Computed values

crystal; space group; case; method; remark; highest Γ-point phonon frequency [1/cm]; measured
Gd1 Te2 Y1; P-6m2; -; SevenNet-l3i5 (machine-learned potential); without LO-TO splitting; 149; -
In1 Sn1 Te2; P4/mmm; -0.5% biaxial strain in the (001) plane; DFT (r2SCAN); without LO-TO splitting; 94; -
Li1 Sb1 Te2; R-3m; -; PET-OMat-S (machine-learned potential); without LO-TO splitting; 212; -
Al3 O6 Sc1; R3; +1.2% uniaxial strain along [0001]; DFT (PBEsol); without LO-TO splitting; 701; -
YAg; Cmcm; -; DFT (r2SCAN); without LO-TO splitting; 147; -
Fe1 Ni1 Pd1 Pt1; Pmmm; -; PET-OMat-S (machine-learned potential); without LO-TO splitting; 224; -
In3Ag5O4; Cm; -; MACE-MPA-0 (machine-learned potential); "doubtful: it relaxed to a cell whose proportions differ from the given one's by over 8%; without LO-TO splitting"; 480; -
ScTeCl; -; sheet, +3.6% uniaxial strain in its plane, at right angles to a shortest lattice vector, other dimensions held; DFT-LDA; without LO-TO splitting; 454; -
Ba2 O9 Sn3 Sr1; P-3m1; -; SevenNet-l3i5 (machine-learned potential); without LO-TO splitting; 709; -
Ag2 Nb1 O6 Ta1; P4/mmm; -; DFT (PBE); without LO-TO splitting; 867; -
C1 O8 Si3; P3m1; -; DFT (PBEsol); without LO-TO splitting; 1343; -
B2 MgAg; Pm-3m; +1.5% uniaxial strain along [110]; PBE+SOC; without LO-TO splitting; 213; -
Br1 P1 Zn2; R3m; +2% biaxial strain in the (0001) plane; PBE+D3(BJ); without LO-TO splitting; 353; -
Cd3 Ga8; Immm; -; PET-OMat-S (machine-learned potential); without LO-TO splitting; 227; -
Ba3ZrSn2O9; P4/mmm; +2.4% biaxial strain in the (001) plane; DFT (PBE); without LO-TO splitting; 713; -
Ga2Al2P3Sb; Pm; -; DFT-LDA; without LO-TO splitting; 441; -
rock salt InAs; -; -; DFT-LDA; without LO-TO splitting; 125; InAs (F-43m): highest zone-centre phonon = 215 cm⁻¹ (polycrystal, far-infrared reflectivity)
Ag1 Au1 Cu1 Sn1; P3m1; -; PET-OMAD-S (machine-learned potential); without LO-TO splitting; 218; -
O6 Pb2 Ti1 Zr1; P4mm; -; DFT (PBE); without LO-TO splitting; 794; -
BaFCl; F-43m; -; DFT (PBE); without LO-TO splitting; 192; -
HfBiCl; -; sheet, +1% biaxial strain in its plane; PET-OMat-S (machine-learned potential); without LO-TO splitting; 267; -
Ni1 Si2; Fm-3m; -; MACE-MPA-0 (machine-learned potential); without LO-TO splitting; 269; -
Hg2Mg4Se3Te3; P3m1; -; PET-MAD-S 1.6 (machine-learned potential); without LO-TO splitting; 313; -
Al1 O7 Si2 Y1; C2; -; SevenNet-l3i5 (machine-learned potential); without LO-TO splitting; 960; -